GGA-PBE run on HfSiC2 (P3m1), ε_[1-100] = +2%, uniaxial finished: mean atomic volume = 13.3 Å^3/atom
r²SCAN run on NiRu (P4/mmm) finished: ρ0λ within the basal plane = 4.455 10⁻¹⁶ Ω m², ρλ figure of merit for c-axis transport = 4.543 10⁻¹⁶ Ω m²
GGA-PBEsol run on MgZnO2 (P-6m2) finished: C33 = 223.0 GPa, C44 = 83.97 GPa, Poisson's ratio from the Hill-averaged bulk and shear moduli = 0.339, longitudinal sound velocity vl (polycrystalline) = 6.862 km/s, transverse sound velocity vt of the polycrystalline aggregate = 3.385 km/s, θD from the mean sound velocity = 506.1 K
r²SCAN run on antiperovskite Ca3GeN finished: DOS within ~0.2 eV of EF = 0.717 states/eV per atom
PW91 run on zincblende CdSe, -2.4% axial strain along [001] at fixed cross-section finished: conduction-band effective mass = 0.05 m₀ [measured: CdSe (F-43m): electron mass 0.119 m_e (film, doped, 10.5 nm, 4.2 K, cyclotron resonance)]
LDA run on Heusler LiAg2Sn (Fm-3m) finished: formation enthalpy = -0.26 eV per atom
revPBE run on WNi (Pm-3m), at the lattice parameters of WMo finished: net spin moment = 0.00 Bohr magnetons per atom
GFN1-xTB (tight binding) run on α-GaN, +1.6% isotropic strain within the (11-20) plane finished: ΔE vs. the undeformed cell = 4.037 meV per atom, ⟨σ∥⟩ (tension positive) = 3.057 GPa